Simulation summary

| Crystal | Symmetry | System | Functional | Remark | Result | expt. |
|---|---|---|---|---|---|---|
| PtV2S4Se2 | C2/m | on the lattice of PtNb2S4Se2 | rVV10 | - | density of states within about 0.2 eV of the Fermi level 0.235 states/eV per atom | - |
| Cu4SnAs10 | #160 | at the lattice parameters of Cu4SnP10 | PBEsol | - | density of states within about 0.4 eV of the Fermi level 0.209 states/eV per atom | - |
| K6AgAuO2 | P-6m2 | - | AM05 | - | volume 31.7 Å³ per atom | - |
| Hf2ZrTiO8 | Cmm2 | -1.2% biaxial strain in the (001) plane | r2SCAN | - | lowest optical phonon at the zone centre (negative if imaginary) 78.41 cm⁻¹; mean electronic relative permittivity 5.044; long-wavelength refractive index (mean over directions) 2.246 | - |
| Zn6S3Se2Te | #156 | under biaxial strain of +1.5% in the (0001) plane | SevenNet-l3i5+D3(BJ) (machine-learned potential) | without LO-TO splitting | highest zone-center phonon 311 cm⁻¹ | - |
| ZrNi3B | #221 | - | MACE-MPA-0 (machine-learned potential) | - | shear modulus (Hill average) 29.78 GPa; Young's modulus (Hill average) 84.23 GPa; elastic constant C11 304.6 GPa; elastic constant C12 93.58 GPa; elastic constant C44 7.93 GPa; Poisson's ratio (Hill average) 0.414 | - |
| MgRhZn | Imma | - | WC | - | formation energy -0.45 eV per atom | - |
| Ag2ZnSnS2Te2 | Fmm2 | - | PET-OMAD-S (machine-learned potential) | - | shear modulus (Hill average) 13.75 GPa; Young's modulus (Hill average) 37.90 GPa; Poisson's ratio (Hill average) 0.378; longitudinal speed of sound in a polycrystal 3.523 km/s; transverse speed of sound in a polycrystal 1.561 km/s; elastic Debye temperature 176.0 K | - |
| TaHfInC | P-6m2 | - | MS0 | - | density of states within about 0.2 eV of the Fermi level 0.291 states/eV per atom | - |
| L21 Fe2MnGa | - | - | LDA | not the ground state | density of states within about 0.2 eV of the Fermi level 0.626 states/eV per atom; mean Fermi velocity 1.470 10⁵ m/s; spin polarisation near the Fermi level 80.32 %; largest spin moment on one atom 2.495 μB | - |
| ScNbO4 | C2/m | - | mBJ | - | calculated band gap 4.13 eV | ScNbO4 (monoclinic wolframite-type, P2/c): band gap = 4.8 eV (powder, UV-vis diffuse reflectance) |
| InSbO3 | #160 | - | PBEsol | - | elastic Debye temperature 270.4 K | - |
| BeCu2SnSeS3 | #1 | - | PBEsol+D3(BJ) | doubtful: it includes the strain energy of another functional's geometry | energy of mixing from BeCu2SnSe4 and BeCu2SnS4 in the I-4 structure 2.771 meV/atom | - |
| Fe5Ga | #12 | ε_[010] = +1.6%, uniaxial | r2SCAN | - | longest distance from Fe to its first shell of neighbours 2.965 Å; mean transverse strain -0.376 % | - |
| Ga7P2Bi2Sb3 | #160 | - | r2SCAN | - | lowest optical phonon at the zone centre (negative if imaginary) 25.43 cm⁻¹ | - |
| Ba2CuAu | #194 | ε_[1-100] = -1.5%, uniaxial | r2SCAN | - | density of states within about 0.2 eV of the Fermi level 0.658 states/eV per atom; energy relative to the unstrained cell 1.078 meV/atom; uniaxial stress, positive in tension -0.562 GPa | - |
| Zr2MgIn | #47 | at the lattice parameters of Zr2ZnIn | HISS | - | density of states within about 0.2 eV of the Fermi level 0.492 states/eV per atom; mean Fermi velocity 4.671 10⁵ m/s | - |
| BeCdZn2S4 | R3m | +3% biaxial strain in the (0001) plane | MACE-MPA-0 (machine-learned potential) | - | volume 21.0 Å³ per atom | - |
| ordered In0.5Al0.5BN2 | #25 | - | PBEsol+D3 | - | electron effective mass 0.35 electron masses | - |
| MgZn6In | #187 | - | PBEsol | - | density of states within about 0.2 eV of the Fermi level 0.333 states/eV per atom | - |
| RbBiTe2 | #166 | - | PBEsol | - | volume 37.6 Å³ per atom | - |
| MAX-phase Ta2GaC | - | ε_[1-100] = +1.2%, uniaxial | r2SCAN+SOC | - | volume 14.2 Å³ per atom | - |
| BiO2 | C2/c | -2.4% uniaxial strain along [100] | HSE06 | doubtful: this method may have relaxed the cell to another structure than the given one | calculated smallest direct gap 2.720 eV | unstrained BiO2 (monoclinic, C2/c): optical gap = 2.0 eV (powder, UV-Vis diffuse reflectance) |
| ordered In0.625Ga0.375Sb | #119 | - | PBEsol | - | mean lattice thermal conductivity at 300 K 9.122 W/(m K); lattice thermal conductivity across the c axis at 300 K 8.960 W/(m K); lattice thermal conductivity along the c axis at 300 K 9.447 W/(m K); mean lattice thermal conductivity at 300 K with a single isotope of each element 9.172 W/(m K) | - |
| ZrGe5N8 | #166 | - | r2SCAN | - | electron effective mass 0.19 electron masses | - |
| ordered Rb0.5K0.5ZnP | #164 | - | PBEsol | - | hole mass (harmonic mean over directions) 0.184 m_e; shear modulus (Hill average) 28.29 GPa; Young's modulus (Hill average) 68.76 GPa; elastic constant C11 117.6 GPa; elastic constant C12 32.93 GPa | - |
| AgAsCO | #11 | - | HSE06+D3(BJ) | - | calculated smallest direct gap 2.366 eV | - |
| Al2Se3 | Cc | -1% biaxial strain in the (001) plane | PBEsol+D3(BJ) | - | volume 22.9 Å³ per atom | unstrained Al2Se3 (Cc): volume = 24.63 Å³/atom (diffraction) |
| Ti3Zn2In | P4/mmm | - | HSEsol | - | density of states within about 0.2 eV of the Fermi level 0.747 states/eV per atom | - |
| Ti2MoNi | #225 | - | LDA | - | calculated band gap 0.00 eV | - |
| As2S2Se | #166 | at the lattice parameters of Sb2S2Se | HSE06+D3 | - | calculated smallest direct gap 1.303 eV | - |
| Al2B3N5 | I-4m2 | at 4 GPa | PBEsol | without LO-TO splitting | highest zone-center phonon 1131 cm⁻¹ | - |